DFT results

When MgMnTc₂O₆ (R3, No. 146) is calculated with r²SCAN+U, the B0 is 162 GPa.
We ran r²SCAN on Hf3Co4Al (P4/mmm) and found that its B0 is 160 GPa.
When CdAlSbSe (R3m) is calculated with r²SCAN+rVV10, the B0 is 55 GPa.
Measurements on Mn(OH)2 (P-3m1) find a bulk modulus of 37 GPa (CdI2-type layered hydroxide, high-pressure powder XRD). When pyrochroite Mn(OH)2 (P-3m1) is calculated with r²SCAN+U, the B0 is 50 GPa.
We ran r²SCAN on ZnIrMoS₄ (Imm2, No. 44) and found that its B0 is 111 GPa.
We ran r²SCAN on LiSiBO₄ (Pc, No. 7) and found that its B0 is 99 GPa.
We ran r²SCAN+rVV10 on LaMnRuO6 (P312) and found that its B0 is 158 GPa.
When MgB₄O₇ (Cmcm, No. 63) is calculated with r²SCAN+rVV10, the B0 is 226 GPa.
We ran r²SCAN on V11As12 (R-3) and found that its B0 is 103 GPa.
We ran r²SCAN+U on LiCu₃MnTeO₆ (C2, No. 5) and found that its B0 is 97 GPa.
In the lab, TiO2 (tetragonal) shows a bulk modulus of 210.2 GPa (single crystal, 293 K, Reuss value from single-crystal elastic constants). We ran r²SCAN on brookite TiO₂ (Pbca, No. 61) and found that its B0 is 215 GPa.
We ran r²SCAN on Co4Ni8CuZn3 (Pm-3m) and found that its B0 is 190 GPa.
We ran r²SCAN on LaCo₂Cu₃ (Cmmm, No. 65) and found that its B0 is 112 GPa.
When Os₆B₅ (P6₃/mmc, No. 194) (NM calculation) is calculated with r²SCAN, the B0 is 377 GPa.
When NaFe4N4 (P-3m1) is calculated with r²SCAN, the B0 is 122 GPa.
When Sr₃As₄O₁₂Cl₂ (P-3, No. 147) is calculated with r²SCAN+rVV10, the B0 is 50 GPa.
We ran r²SCAN+rVV10 on In₄SnSb₂Se (I-42m, No. 121) and found that its B0 is 44 GPa.
When Cr₂OsC (R-3m, No. 166) (NM calculation) is calculated with r²SCAN, the B0 is 329 GPa.
We ran r²SCAN+rVV10 on In₁₂P₁₀S₃ (Cc, No. 9) and found that its B0 is 55 GPa.
We ran r²SCAN on MoFe₃Al₆Si₂ (C222, No. 21) (NM calculation) and found that its B0 is 174 GPa.
When MgMnAl2O6 (R-3) is calculated with r²SCAN, the B0 is 229 GPa.
When MgV₃Si₂O₈ (R-3m, No. 166) is calculated with r²SCAN+U, the B0 is 199 GPa.
When La₃Cu₂O₇ (Cmcm, No. 63) is calculated with r²SCAN+U, the B0 is 147 GPa.
When AlW3Mo2O12 (Cmmm) is calculated with r²SCAN+U, the B0 is 236 GPa.